Simulation summary

formula & symmetry & system & theory & remark & result & experiment \\
\hline
AlAsInP & #160 & biaxially strained by -0.5% in the (0001) plane & PET-MAD-S 1.6 (machine-learned potential) & - & average κ$_L$ at 300 K 33.50 W/mK; κ$_{lat}$ ⊥ c at 300 K 35.38 W/mK; c-axis phonon thermal conductivity κ$_{ph}$ at T = 300 K 29.75 W/mK; lattice thermal conductivity (κ$_{xx}$ + κ$_{yy}$ + κ$_{zz}$)/3 at 300 K with one isotope per element 33.58 W/mK & - \\
HgTe & F-43m & +0.5% biaxial strain in the (110) plane & r²SCAN & doubtful & average κ$_L$ at 300 K 1.304 W/mK; lattice thermal conductivity (κ$_{xx}$ + κ$_{yy}$ + κ$_{zz}$)/3 at 300 K with one isotope per element 1.306 W/mK & unstrained HgTe (sphalerite, F-43m): thermal conductivity 2 W/(m K) (300 K) \\
zinc silicon nitride & #166 & under uniaxial strain of +2.4% in the [0001] direction & PET-MAD-S 1.6 (machine-learned potential) & - & average κ$_L$ at 300 K 8.454 W/mK; κ$_{lat}$ ⊥ c at 300 K 10.77 W/mK; c-axis phonon thermal conductivity κ$_{ph}$ at T = 300 K 3.824 W/mK; lattice thermal conductivity (κ$_{xx}$ + κ$_{yy}$ + κ$_{zz}$)/3 at 300 K with one isotope per element 8.554 W/mK & - \\
BaZnO2 & Cmcm & +3% biaxial strain in the (010) plane & r²SCAN & - & average κ$_L$ at 300 K 3.517 W/mK; lattice thermal conductivity (κ$_{xx}$ + κ$_{yy}$ + κ$_{zz}$)/3 at 300 K with one isotope per element 3.532 W/mK & - \\
GaAl2N3 & P4/nmm & -2.4% biaxial strain in the (110) plane & PET-OMat-S+D3(BJ) (machine-learned potential) & - & average κ$_L$ at 300 K 25.78 W/mK; κ$_{lat}$ ⊥ c at 300 K 27.50 W/mK; c-axis phonon thermal conductivity κ$_{ph}$ at T = 300 K 22.34 W/mK; lattice thermal conductivity (κ$_{xx}$ + κ$_{yy}$ + κ$_{zz}$)/3 at 300 K with one isotope per element 25.95 W/mK & - \\
ordered Sc$_{0.5}$In$_{0.5}$N & #59 & under 6 GPa & PET-OMAD-S (machine-learned potential) & - & average κ$_L$ at 300 K 13.66 W/mK; lattice thermal conductivity (κ$_{xx}$ + κ$_{yy}$ + κ$_{zz}$)/3 at 300 K with one isotope per element 13.67 W/mK & - \\
ordered Sc$_{0.8}$In$_{0.2}$N & #71 & - & r²SCAN & doubtful & average κ$_L$ at 300 K 15.68 W/mK; lattice thermal conductivity (κ$_{xx}$ + κ$_{yy}$ + κ$_{zz}$)/3 at 300 K with one isotope per element 15.69 W/mK & - \\
CuAu-ordered Ga$_{0.5}$Al$_{0.5}$As & #115 & - & PET-OMat-S (machine-learned potential) & - & average κ$_L$ at 300 K 33.49 W/mK; κ$_{lat}$ ⊥ c at 300 K 34.42 W/mK; c-axis phonon thermal conductivity κ$_{ph}$ at T = 300 K 31.61 W/mK; lattice thermal conductivity (κ$_{xx}$ + κ$_{yy}$ + κ$_{zz}$)/3 at 300 K with one isotope per element 34.00 W/mK & Ga0.5Al0.5As (alloy, F-43m): thermal conductivity 11 W/(m K) (alloy) \\
silver indium ditelluride & #122 & - & PET-OMAD-S (machine-learned potential) & - & average κ$_L$ at 300 K 2.425 W/mK; κ$_{lat}$ ⊥ c at 300 K 2.436 W/mK; c-axis phonon thermal conductivity κ$_{ph}$ at T = 300 K 2.404 W/mK; lattice thermal conductivity (κ$_{xx}$ + κ$_{yy}$ + κ$_{zz}$)/3 at 300 K with one isotope per element 2.435 W/mK & thermal conductivity 1.5 W/(m K) (chalcopyrite), thermal conductivity 0.8 W/(m K) (chalcopyrite, polycrystal, total thermal conductivity), thermal conductivity 2.05 W/(m K) (polycrystal, 295 K, laser flash) \\
gallium sesquioxide & #160 & - & PET-OMat-S (machine-learned potential) & - & average κ$_L$ at 300 K 5.818 W/mK; κ$_{lat}$ ⊥ c at 300 K 5.765 W/mK; c-axis phonon thermal conductivity κ$_{ph}$ at T = 300 K 5.924 W/mK; lattice thermal conductivity (κ$_{xx}$ + κ$_{yy}$ + κ$_{zz}$)/3 at 300 K with one isotope per element 5.841 W/mK & Ga2O3 (β, C2/m): thermal conductivity 21 W/(m K) \\
MgS$_3$Zn$_2$ & #119 & under 1 GPa & r²SCAN & - & average κ$_L$ at 300 K 16.20 W/mK; κ$_{lat}$ ⊥ c at 300 K 17.93 W/mK; lattice thermal conductivity (κ$_{xx}$ + κ$_{yy}$ + κ$_{zz}$)/3 at 300 K with one isotope per element 16.89 W/mK & - \\
Al$_2$N$_3$Sc & #119 & under uniaxial strain of -2.25% in the [100] direction & PET-OMat-S (machine-learned potential) & - & average κ$_L$ at 300 K 94.38 W/mK; κ$_{lat}$ ⊥ c at 300 K 116.3 W/mK; lattice thermal conductivity (κ$_{xx}$ + κ$_{yy}$ + κ$_{zz}$)/3 at 300 K with one isotope per element 94.46 W/mK & - \\
MgZnO2 & P4/nmm & - & r²SCAN & - & average κ$_L$ at 300 K 14.63 W/mK; κ$_{lat}$ ⊥ c at 300 K 16.01 W/mK; lattice thermal conductivity (κ$_{xx}$ + κ$_{yy}$ + κ$_{zz}$)/3 at 300 K with one isotope per element 14.90 W/mK & - \\
zinc-blende ZnO & - & +1.12% shear, axes [001] and [110] & PET-OMat-S (machine-learned potential) & - & average κ$_L$ at 300 K 51.55 W/mK; lattice thermal conductivity (κ$_{xx}$ + κ$_{yy}$ + κ$_{zz}$)/3 at 300 K with one isotope per element 56.74 W/mK & unstrained ZnO (P63mc): thermal conductivity 0.6 W/(cm K) \\
ordered Mg$_{0.75}$Hg$_{0.25}$Se & #215 & - & PET-OMAD-S (machine-learned potential) & - & average κ$_L$ at 300 K 1.617 W/mK; lattice thermal conductivity (κ$_{xx}$ + κ$_{yy}$ + κ$_{zz}$)/3 at 300 K with one isotope per element 1.645 W/mK & - \\
Ga$_2$MgP$_4$Si & #121 & - & PET-OMat-S+D3(BJ) (machine-learned potential) & - & average κ$_L$ at 300 K 24.66 W/mK; κ$_{lat}$ ⊥ c at 300 K 26.12 W/mK; c-axis phonon thermal conductivity κ$_{ph}$ at T = 300 K 21.73 W/mK; lattice thermal conductivity (κ$_{xx}$ + κ$_{yy}$ + κ$_{zz}$)/3 at 300 K with one isotope per element 25.19 W/mK & - \\
calcite-type zinc(II) carbonate & - & biaxially strained by -3% in the (11$\bar{2}$0) plane & PET-MAD-S 1.6 (machine-learned potential) & - & average κ$_L$ at 300 K 5.985 W/mK; κ$_{lat}$ ⊥ c at 300 K 5.899 W/mK; c-axis phonon thermal conductivity κ$_{ph}$ at T = 300 K 6.158 W/mK; lattice thermal conductivity (κ$_{xx}$ + κ$_{yy}$ + κ$_{zz}$)/3 at 300 K with one isotope per element 6.083 W/mK & ZnCO3 (R-3c): thermal conductivity 3.47 W/(m K) (polycrystal, 308 K, Birch-type apparatus on machined disks); unstrained ZnCO3 (smithsonite, R-3c): thermal conductivity 2.56 W/(m K) (298 K) \\
Cd$_2$S$_3$Zn & #156 & - & PET-MAD-S 1.6 (machine-learned potential) & - & average κ$_L$ at 300 K 7.309 W/mK; κ$_{lat}$ ⊥ c at 300 K 7.327 W/mK; c-axis phonon thermal conductivity κ$_{ph}$ at T = 300 K 7.274 W/mK; lattice thermal conductivity (κ$_{xx}$ + κ$_{yy}$ + κ$_{zz}$)/3 at 300 K with one isotope per element 7.570 W/mK & - \\
KNa$_2$RbSe$_2$ & #99 & - & r²SCAN & - & average κ$_L$ at 300 K 1.287 W/mK; κ$_{lat}$ ⊥ c at 300 K 1.460 W/mK; c-axis phonon thermal conductivity κ$_{ph}$ at T = 300 K 0.941 W/mK; lattice thermal conductivity (κ$_{xx}$ + κ$_{yy}$ + κ$_{zz}$)/3 at 300 K with one isotope per element 1.294 W/mK & - \\
KLiSe & #129 & under 4.5 GPa & PET-OMat-S+D3(BJ) (machine-learned potential) & - & average κ$_L$ at 300 K 8.178 W/mK; κ$_{lat}$ ⊥ c at 300 K 9.882 W/mK; c-axis phonon thermal conductivity κ$_{ph}$ at T = 300 K 4.770 W/mK; lattice thermal conductivity (κ$_{xx}$ + κ$_{yy}$ + κ$_{zz}$)/3 at 300 K with one isotope per element 8.967 W/mK & - \\
hexagonal LiO & P63/mmc & - & r²SCAN & doubtful & average κ$_L$ at 300 K 6.924 W/mK; c-axis phonon thermal conductivity κ$_{ph}$ at T = 300 K 5.427 W/mK; lattice thermal conductivity (κ$_{xx}$ + κ$_{yy}$ + κ$_{zz}$)/3 at 300 K with one isotope per element 7.008 W/mK & - \\
ZnTe & F-43m & - & r²SCAN & doubtful & average κ$_L$ at 300 K 19.87 W/mK; lattice thermal conductivity (κ$_{xx}$ + κ$_{yy}$ + κ$_{zz}$)/3 at 300 K with one isotope per element 20.81 W/mK & thermal conductivity 18 W/(m K) (300 K) \\
C40 CrSi2 & P6222 & - & PET-OMat-S (machine-learned potential) & - & average κ$_L$ at 300 K 19.98 W/mK; κ$_{lat}$ ⊥ c at 300 K 18.46 W/mK; c-axis phonon thermal conductivity κ$_{ph}$ at T = 300 K 23.03 W/mK; lattice thermal conductivity (κ$_{xx}$ + κ$_{yy}$ + κ$_{zz}$)/3 at 300 K with one isotope per element 20.77 W/mK & thermal conductivity 6 W/(m K) (ceramic, 298 K, pressed and sintered), thermal conductivity 10.5 W/(m K) (single crystal, in the basal plane, 300 K, less the electrons' part), thermal conductivity 14.5 W/(m K) (single crystal, along c, 300 K, less the electrons' part) \\
ordered Ga$_{0.75}$Al$_{0.25}$N & #215 & biaxially strained by +2.4% in the (001) plane & PET-OMat-S (machine-learned potential) & - & average κ$_L$ at 300 K 87.28 W/mK; κ$_{lat}$ ⊥ c at 300 K 88.44 W/mK; c-axis phonon thermal conductivity κ$_{ph}$ at T = 300 K 84.97 W/mK; lattice thermal conductivity (κ$_{xx}$ + κ$_{yy}$ + κ$_{zz}$)/3 at 300 K with one isotope per element 93.39 W/mK & - \\